NbPSe (Immm): calculated and measured properties

Volume
- calculated, BEEF-vdW: 17.77 Å³/atom
- calculated, HSE06: 17.2 Å³/atom
- calculated, optB86b-vdW: 17.59 Å³/atom
- calculated, PET-MAD-S 1.6 (machine-learned potential): 17.35 Å³/atom
- calculated, PBE: 17.65 Å³/atom
- calculated, PBEsol: 17.02 Å³/atom
- calculated, optB88-vdW: 17.99 Å³/atom
- calculated, SevenNet-0 (machine-learned potential): 18.18 Å³/atom
- calculated, r2SCAN+rVV10: 17.44 Å³/atom
- calculated, r²SCAN: 17.59 Å³/atom
- calculated, PET-OMat-S (machine-learned potential): 17.74 Å³/atom
- experiment: 17.15 Å³/atom (diffraction)